crystal, space group, system, experiment, method, remark, calculated minimum direct band gap [eV]
CaSnF2I2, P4mm, "sheet, 1 layer", -, DFT-LDA, -, 2.414
rhombohedral Ge1 Se1 Sn1 Te1, R3m, "(11-20) face, 8.3 Å slab", -, DFT-LDA, -, 0.763
rhombohedral La1 O2 Rb1, R-3m, "(11-20) face, 7.5 Å slab", -, AM05, doubtful, 2.803
rhombohedral Br6 Sn1 Zn1, R3, "two-dimensional structure, thickness of 3 layers", -, DFT-LDA, -, 1.755
trigonal Cd1 Hg1 S1 Se1, P3m1, "(11-20) face, 6.4 Å slab", -, DFT-LDA, -, 1.692
Cd1 Hg1 Te2, -, "(11-20)-cut slab, roughly 7 Å in thickness, a {110} face of the cubic parent, outermost tellurium substituted with sulfur", -, HSE06@PBE, -, 1.113
orthorhombic-I hafnium dioxide, -, "(0 0 1) face, 15.1 Å slab", "bulk HfO2 (monoclinic, P21/c): smallest direct gap 5.61 eV (powder, 300 K, diffuse reflectance)", vdW-DF-C09, -, 3.416
tetragonal La1 Nb1 O8 Si2, I-4m2, "(1 0 0) face, 6.9 Å slab", -, HSEsol, -, 4.136
LiMgN, P42/mmc, "(101) surface, 8.6 Å film", "bulk LiMgN (alloy, Fm-3m): band gap 3.2 eV (photoacoustic spectroscopy)", HSE06@PBE, -, 2.152
rhombohedral Ga1 In1 N1 Sb1, R3m, "(11-20) face, 7.7 Å slab", -, DFT (PBEsol), doubtful: the gap is so narrow that the bands may be crossed or inverted, 0.305
InGaZnO4, R3m, -, "InGaZnO4 (R-3m): band gap 3.27 eV (powder, optical gap)", revPBE+D3, -, 1.465
aluminium arsenide, -, "(10-10)-cut slab, roughly 14 Å in thickness, outermost As sites occupied by Sb", -, HSE06 hybrid DFT, -, 1.396
monoclinic Ga1 In2 S1 Se2, Cm, -, -, HSE06@PBE, -, 1.056
chalcopyrite AgGaSe2, I-42d, "(110) surface, 8.4 Å film", bulk AgGaSe2 (I-42d): band gap 1.7 eV (optical absorption edge), vdW-DF-C09, -, 1.452
AlBN2, P3m1, "(11-20) surface, 5.7 Å film", -, PBE0@PBE, -, 4.257
trigonal Al2 Si2 Sr1, P-3m1, "(11-20) face, 8.4 Å slab", -, DFT (PBEsol), -, 0.785
Ta2O5, Cmmm, -, "Ta2O5 (Amm2): band gap 4.0 eV (powder, diffuse reflectance)", r2SCAN meta-GGA, -, 3.213
cadmium(II) telluride, -, -, band gap 1.56 eV (0 K), vdW-DF-C09, -, 0.697
monoclinic Pt1 Se6 Sn1 Ti1, Cm, "two-dimensional structure, 1-layer slab", -, r2SCAN meta-GGA, -, 0.796
ZnHgSSe, P3m1, -, -, HSE06 hybrid DFT, -, 1.150
cubic F6 Ge1 Na1 Tl1, F-43m, -, -, DFT (PBEsol), -, 5.093
orthorhombic Mg3 O5 Zn2, Immm, "(0 1 0) face, 8.5 Å slab", -, DFT-LDA, doubtful: the cell isn't fully relaxed, 2.420
LaYO3, P-3m1, "(11-20) surface, 5.6 Å film", -, DFT (PBE), -, 2.985
ScZnInO4, R3m, "(11-20) surface, 8.5 Å film", -, DFT (PBEsol), -, 1.867
monoclinic Ge2 P3 Si1, Cm, -, -, HSE06@PBE, -, 0.847
CsCl-type caesium bromide, -, "(1 1 0) face, 18.0 Å slab", bulk CsBr (Pm-3m): band gap 7.3 eV, HSE06@PBE, -, 5.084
orthorhombic Al1 N3 Sc2, Immm, -, -, DFT (PBE), -, 1.596
CdI2-type magnesium diiodide, -, "two-dimensional structure, thickness of 4 layers", -, HSE06@PBE, -, 4.853
vacancy-ordered double perovskite Rb2SnBr6, Fm-3m, "(111) surface, 12.7 Å film", -, DFT-LDA, -, 1.356
tetragonal Cd1 Sn1 Te4 Tl2, I-42m, "(1 0 0) face, 4.3 Å slab", -, PBE0@PBE, -, 2.250
rhombohedral Bi1 Sb1 Se1 Te2, R3m, -, -, PBE+D3(BJ), -, 0.203
rhombohedral Bi1 I6 Sb1, R3, "two-dimensional structure, thickness of 2 layers", -, PBE+D3(BJ), -, 2.238